First-principles data

Compound & Symmetry & Case & Method & E$_{vac}$ − E$_{F}$ [eV] & measured \\
\hline
LiBi & P4/mmm & (101) surface & r2SCAN+rVV10 & 4.02 & - \\
Fe6 Ge6 Hf1 & P6/mmm, No. 191 & (0001) slab & DFT (r2SCAN) & 5.12 & - \\
Ga1 Nb1 Ni2 & P6$_{3}$/mmc, No. 194 & (10$\bar{1}$1) slab & DFT (r2SCAN) & 4.30 & - \\
Mn3 Ta5 & P$\bar{4}$m2, No. 115 & (210) slab & DFT (r2SCAN) & 4.07 & - \\
Ba2PaO4 & Pbam & (110) surface & DFT (r2SCAN) & 2.59 & - \\
S5 Sc6 Se1 & C2/m, No. 12 & (131) slab & DFT (r2SCAN) & 2.73 & - \\
Ag1 Ga2 Sc3 & P$\bar{3}$m1, No. 164 & (10$\bar{1}$8) slab & DFT (r2SCAN) & 3.59 & - \\
Ge2 Ni1 Y3 & Pnma, No. 62 & (101) slab, non-spin-polarized & DFT-PBEsol & 2.98 & - \\
Ni1 Ti2 V2 & I4/mmm, No. 139 & (105) slab, non-spin-polarized & DFT (r2SCAN) & 4.50 & - \\
Ni1 Rh3 & P6$_{3}$/mmc, No. 194 & (0001) slab & DFT (r2SCAN) & 5.02 & - \\
Lu1 N3 Zr2 & Immm, No. 71 & (103) slab & DFT (r2SCAN) & 1.91 & - \\
In1 Ti2 W1 & Fm$\bar{3}$m, No. 225 & (210) slab & DFT (r2SCAN) & 3.99 & - \\
zirconium monogermanide (ZrGe) & Cmcm, No. 63 & (111) slab & DFT (r2SCAN) & 4.12 & - \\
Pt4 Si1 & P4/nmm, No. 129 & (111) slab & r2SCAN+rVV10 & 5.28 & - \\
N2 Zr5 & C2/c, No. 15 & (510) slab & DFT (r2SCAN) & 3.85 & - \\
Co1 Fe5 & P4/mmm, No. 123 & (112) slab & DFT (r2SCAN) & 4.08 & - \\
Al4 Mn3 & Immm, No. 71 & (017) slab & DFT (r2SCAN) & 4.52 & - \\
La1 O1 Sn1 & P4/nmm, No. 129 & (100) slab & DFT (r2SCAN) & 2.67 & - \\
As2 La3 Se1 & Immm, No. 71 & (103) slab & DFT (r2SCAN) & 2.74 & - \\
B2 nickel monoaluminide & Pm$\bar{3}$m, No. 221 & (211) slab, non-spin-polarized & DFT (r2SCAN) & 4.68 & NiAl (CsCl structure (B2), Pm-3m): work function = 4.81 eV ((110) face, photoemission low-energy cutoff) \\
BaSrAuSi3 & Fmmm & (110) surface & DFT (r2SCAN) & 2.98 & - \\
zirconium mononitride (ZrN) & P6$_{3}$/mmc, No. 194 & (10$\bar{1}$2) slab & DFT (r2SCAN) & 3.55 & ZrN (Fm-3m): work function = 3.9 eV \\
Cu4 S1 Se5 & Pmmn, No. 59 & (101) slab & DFT (r2SCAN) & 5.46 & - \\
Pd5Al6 & Immm & (100) surface & DFT (r2SCAN) & 4.80 & - \\
BaRhSn & Pnma & (101) surface & DFT (r2SCAN) & 1.99 & - \\
Al1 Cd4 Y5 & P4/mmm, No. 123 & (110) slab & DFT (r2SCAN) & 3.66 & - \\
Ge2 Rh1 Y1 & Immm, No. 71 & (105) slab & DFT (r2SCAN) & 4.12 & - \\
Ni3 Zn9 Zr1 & C2/m, No. 12 & (001) slab, non-spin-polarized & DFT (r2SCAN) & 4.17 & - \\
In2 Sb1 Te1 & P4/mmm, No. 123 & (110) slab & r2SCAN+rVV10 & 4.51 & - \\
RbPb2Sn2 & I4/mmm & (103) surface & r2SCAN+rVV10 & 3.67 & - \\
D023 MnPd3 & I4/mmm & (116) surface & DFT (r2SCAN) & 4.65 & - \\
B2 Rh2 Sr1 & Fddd, No. 70 & (100) slab & DFT (r2SCAN) & 3.56 & - \\